Hf1 Si4 W2 Zr1 in Pm, no. 6 | r2SCAN meta-GGA | lattice constant a: 6.235 Å | lattice constant b: 4.040 Å | lattice constant c: 9.954 Å | density: 9.936 g/cm³ | mean distance to the nearest neighbour: 2.555 Å | β of the conventional cell: 91.78 °
C2 Ti1 Zr1(110) in P4/mmm, no. 123, 4.5 Å film | DFT-LDA (remark: doubtful) | density of states within about 0.2 eV of the Fermi level: 0.100 states/eV per atom
Bi1 Br2 P2 V1 in Pm, no. 6, isolated sheet, 2 layers | r2SCAN meta-GGA (remark: doubtful) | density of states within about 0.2 eV of the Fermi level: 0.304 states/eV per atom | spin polarisation near the Fermi level: 50.39 %
Ge1 Mo1 Si3 W1 in Cm, no. 8, substitutional Ga impurity at the Ge site (GaGe), 16.7% Ga | revTPSS | density of states within about 0.4 eV of the Fermi level: 0.193 states/eV per atom
α-GeTe in R3m, Br substituting for Te, under +1.6% of biaxial strain in the (0001) plane, 1 in 16 | GGA-PBEsol | lattice constant a: 4.230 Å | lattice constant c: 10.18 Å | mean distance from the doped site to its 6 nearest neighbours: 3.056 Å | change in volume per atom: -1.556 %
Sn2GeSiO8 in Cmm2, neutral O vacancy (site 4 of 4), 24-atom cell, from the pure elements | SCAN (remark: doubtful: it includes the strain energy of another functional's geometry) | defect formation energy: 4.29 eV
Hg1 S1 Se1 Zn1 in R3m, no. 160 | PBE0@PBE | computed smallest direct gap: 1.901 eV
C1 Si3(110) in Imm2, no. 44, 6.5 Å film | r2SCAN meta-GGA | mean distance to the nearest neighbour: 1.858 Å | distance between the film's outermost nuclei: 5.832 Å | shortest distance between two atoms: 1.775 Å
Si2Ge2H, sheet, with F for the outermost H | GGA-PBE | electron affinity: 6.39 eV
Cu3 Sn1 in P6₃/mmc, no. 194 | r2SCAN meta-GGA (remark: doubtful) | density of states within about 0.2 eV of the Fermi level: 0.281 states/eV per atom
Bi4 Gd3 La1 Pt4 in P4̄3m, no. 215 | PW91+U | largest spin moment on one atom: 6.897 μB
Pd2HgCoO4 in C2/m | PET-OMAD-S (machine-learned potential) (remark: without LO-TO splitting) | top optical phonon: 678 cm-1
Ge2 S1 Se1 in P2₁/m, no. 11, isolated sheet, 1 layer | r2SCAN meta-GGA | electron affinity: 3.25 eV
Si1 Ti1 Y1(100) in P4/nmm, no. 129, 8.1 Å film | GGA-PBE | surface energy: 1.58 J/m2
Mg1 O2 Zn1 in P4/mmm, no. 123 | rigid-ion Morse (force field) | volume: 9.3 Å³/atom
Al3InP4 in P-43m, neutral In vacancy, 32-atom cell | rev-vdW-DF2 (remark: doubtful: the moment doesn't fit the electron count, so bands are partly filled on this k-mesh) | net spin moment of the cell: 1.889 μB | largest spin moment on one atom: 0.169 μB
As1 Ca1 S1 Y1 in P4/mmm, no. 123 | SevenNet-l3i5 (machine-learned potential) | lowest optical phonon at the zone centre (negative if imaginary): 94.27 cm⁻¹
Nb1 W2 in Fmmm, no. 69 | GGA-PBEsol | density of states within about 0.2 eV of the Fermi level: 0.456 states/eV per atom | mean Fermi velocity: 7.820 10⁵ m/s
epsilon-iron monosilicide, neutral Fe vacancy (VFe), 32-atom cell, Si-rich | MACE-MPA-0+D3(BJ) (machine-learned potential) | defect formation energy: 0.38 eV
C1 Ge3 Si4 in R3m, no. 160 | r2SCAN meta-GGA | density of states within about 0.4 eV of the Fermi level: 0.074 states/eV per atom
half-Heusler ScAuSn in F-43m, (110) surface, 20.7 Å film | HSE06 hybrid DFT | computed band gap: 0.00 eV
Hf5CP3N in Cm | LAK (remark: doubtful: it includes the strain energy of another functional's geometry) | energy of formation: -1.18 eV/atom
Ag1 Au1 in P4/mmm, no. 123 | EAM (force field) | shear modulus (Hill average): 34.50 GPa | Young's modulus (Hill average): 95.49 GPa | energy of mixing from Au and Ag in the Fm-3m structure: 1.003 meV/atom
InGa2Sn3 in I-4m2 | DFT-LDA | density of states within about 0.4 eV of the Fermi level: 0.524 states/eV per atom | highest zone-centre vibration of the computed cell: 165.5 cm⁻¹
wurtz-stannite Li₂CdGeO₄ | DFT-LDA | energy of formation: -2.03 eV/atom
scheelite-type NaO₄I | DFT-LDA | volume: 12.8 Å³/atom; vs expt.: volume = 14.18 Å³/atom (diffraction)
MgY2Ge2 in P4/mbm, Ca substituting for Y, 1 in 12 | GGA-PBEsol | density of states within about 0.4 eV of the Fermi level: 0.348 states/eV per atom
chalcopyrite ZnGeP2 in I-42d | SevenNet-l3i5 (machine-learned potential) | volume: 20.5 Å³/atom; vs expt.: volume = 20.05 Å³/atom (diffraction)
BiSbTe3 in R3m, sheet, 1 layer | LDA (VWN) | computed smallest direct gap: 1.006 eV
PdCd3 in Pm-3m, Fe substituting for Pd, 1 in 8 | RPBE (remark: doubtful) | net spin moment of the cell: 2.52 μB
Ge1 Ni1 Pt1 Si1(110) in P4mm, no. 99, 7.1 Å film | GGA-PBEsol | density of states within about 0.2 eV of the Fermi level: 0.364 states/eV per atom
NaFeO₂ (sodium ferrite) in C2/m, no. 12 | GGA-PBEsol | lattice constant a: 5.357 Å | lattice constant b: 2.930 Å | lattice constant c: 5.590 Å